Computed values

According to r2SCAN+rVV10, Te4O9 (R-3) has a formation enthalpy of -1.10 eV atom⁻¹.
At the r²SCAN level, Ag_Ir in PdIrTi6 (Pm-3) (sublattice concentration 1/4) shows an a of 5.035 angstrom, a mean distance between the dopant and its 12 nearest neighbours of 2.874 angstrom and a per-atom volume change ΔV/V0 of 1.041 %.
According to LDA, Si substituting for Ge in Sc4Ru7Ge6 (Im-3m) (1 in 12) has an average DOS within approximately ±0.4 eV of the Fermi level of 0.765 states/eV per atom.
At the r²SCAN level, CsPbCO3F (P-6m2) shows an a of 5.414 angstrom and a cell length c of 4.985 angstrom. As measured, it has a = 5.393, c = 5.116 Å (single crystal, 213 K, single-crystal X-ray diffraction).
At the HSE06 level, NiNb5 (100) (Cmmm) (thickness t = 9.1 Å) shows a work function φ of 4.35 eV.
At the PBEsol+DMFT level, Mn_Rh in RhIrLa2P2O2 (P-4m2) (sublattice concentration 1/4) shows a largest local d moment surviving at long times in the paramagnet of 0.200 Bohr magnetons and a largest instantaneous d-shell moment m_inst of 1.876 Bohr magnetons.
According to PET-OMat-S (machine-learned potential), CuGa4 (P3121) has a Voigt–Reuss–Hill shear modulus of 13.71 GPa, a Young's modulus (Voigt–Reuss–Hill average) of 38.07 GPa, an elastic stiffness c11 of 73.56 GPa, an elastic stiffness c12 of 44.14 GPa, an elastic stiffness c13 of 49.56 GPa and an elastic stiffness c33 of 83.20 GPa.
According to HSE06, a neutral Zn-on-La antisite (12-fold site) in La3ScZn4 (P4/mmm) (32-atom cell, from the pure elements) (remark: doubtful: it includes the strain energy of another functional's geometry) has a ΔEf of 0.26 eV.